Calculated properties

formula  space group  method  result  lab value
Y3Ni2Ru4Sn5  Immm  r²SCAN  lowest optical vibration at Γ -26 cm⁻¹; highest vibration at Γ, without the longitudinal shift 263 cm⁻¹  -
KNaBe2F6  Cm  r2SCAN+rVV10  lowest optical vibration at Γ -51 cm⁻¹; highest vibration at Γ, with the longitudinal shift 1025 cm⁻¹  -
Ba2HfSe4  I4/mmm  r²SCAN  lowest optical vibration at Γ 37 cm⁻¹; highest vibration at Γ, without the longitudinal shift 232 cm⁻¹  -
K2MgSnI6  P312  r2SCAN+rVV10  lowest optical vibration at Γ 33 cm⁻¹; highest vibration at Γ, with the longitudinal shift 208 cm⁻¹  -
CsNaHfF6  Pnma  r2SCAN+rVV10  lowest optical vibration at Γ 25 cm⁻¹; highest vibration at Γ, with the longitudinal shift 598 cm⁻¹  -
Li5InB4  P2/m  r²SCAN  lowest optical vibration at Γ 48 cm⁻¹; highest vibration at Γ, without the longitudinal shift 844 cm⁻¹  -
MoTe4Br  P-1  r2SCAN+rVV10  lowest optical vibration at Γ 27 cm⁻¹; highest vibration at Γ, with the longitudinal shift 280 cm⁻¹; mean frequency of the polar vibrations 72 cm⁻¹  -
Na2HgI4  I-42m  r2SCAN+rVV10  lowest optical vibration at Γ 26 cm⁻¹; highest vibration at Γ, with the longitudinal shift 185 cm⁻¹; mean frequency of the polar vibrations 38 cm⁻¹  -
rhombohedral cesium tribromogermanate  R3m  r2SCAN+rVV10  lowest optical vibration at Γ 38 cm⁻¹; highest vibration at Γ, with the longitudinal shift 210 cm⁻¹; mean frequency of the polar vibrations 65 cm⁻¹  -
La3B2N3  P2/m  GGA-PBEsol  lowest optical vibration at Γ 78 cm⁻¹; highest vibration at Γ, without the longitudinal shift 1250 cm⁻¹; root-mean-square frequency of the vibrations 517 cm⁻¹  -
KN3 (potassium azide)  R-3m  r2SCAN+rVV10  lowest optical vibration at Γ 126 cm⁻¹; highest vibration at Γ, with the longitudinal shift 2233 cm⁻¹  -
Zn2(NH2)F3  Pc  r2SCAN+rVV10  lowest optical vibration at Γ 38 cm⁻¹; highest vibration at Γ, with the longitudinal shift 3493 cm⁻¹; mean frequency of the polar vibrations 137 cm⁻¹  -
NaIrS2  P63/mmc  r2SCAN+rVV10  lowest optical vibration at Γ 27 cm⁻¹; highest vibration at Γ, with the longitudinal shift 356 cm⁻¹  -
BiSeI (bismuth selenide iodide)  Pmmn  r2SCAN+rVV10  lowest optical vibration at Γ 15 cm⁻¹; highest vibration at Γ, with the longitudinal shift 164 cm⁻¹  -
Cs2NaNbS4  I-42m  r2SCAN+rVV10  lowest optical vibration at Γ 35 cm⁻¹; highest vibration at Γ, with the longitudinal shift 451 cm⁻¹; mean frequency of the polar vibrations 56 cm⁻¹  -
TlAcTe2  I41/amd  r2SCAN+rVV10  lowest optical vibration at Γ 27 cm⁻¹; top vibration frequency 139 cm⁻¹  -
RbCl5  P63/mmc  r2SCAN+rVV10  lowest optical vibration at Γ 21 cm⁻¹; highest vibration at Γ, with the longitudinal shift 474 cm⁻¹  -
Li3LuF6  R3  r2SCAN+rVV10  lowest optical vibration at Γ 142 cm⁻¹; highest vibration at Γ, with the longitudinal shift 597 cm⁻¹  -
hexagonal gallium monosulfide  -  r2SCAN+rVV10  lowest optical vibration at Γ 23 cm⁻¹; highest vibration at Γ, with the longitudinal shift 366 cm⁻¹  -
LiNiO2 (lithium nickel dioxide)  C2/m  r²SCAN  lowest optical vibration at Γ 232 cm⁻¹; highest vibration at Γ, without the longitudinal shift 602 cm⁻¹  LiNiO2 (R-3m): highest zone-centre phonon 545 cm⁻¹ (powder, Raman scattering)
AuOCl (gold(III) oxide chloride)  P21/c  r2SCAN+D4  lowest optical vibration at Γ 80 cm⁻¹; highest vibration at Γ, with the longitudinal shift 677 cm⁻¹  -
Li5Sr  P6/mmm  GGA-PBEsol  lowest optical vibration at Γ 79 cm⁻¹; highest vibration at Γ, without the longitudinal shift 351 cm⁻¹; frequency of Sr in step with its own copies 68 cm⁻¹  -
zincblende cadmium(II) selenide  -  r2SCAN+rVV10  lowest optical vibration at Γ 167 cm⁻¹; highest vibration at Γ, without the longitudinal shift 167 cm⁻¹  zone-centre TO phonon 169 cm⁻¹ (zincblende, 300 K)
Cs2GeO3 (caesium metagermanate)  Cmcm  r2SCAN+rVV10  lowest optical vibration at Γ 60 cm⁻¹; highest vibration at Γ, with the longitudinal shift 850 cm⁻¹  -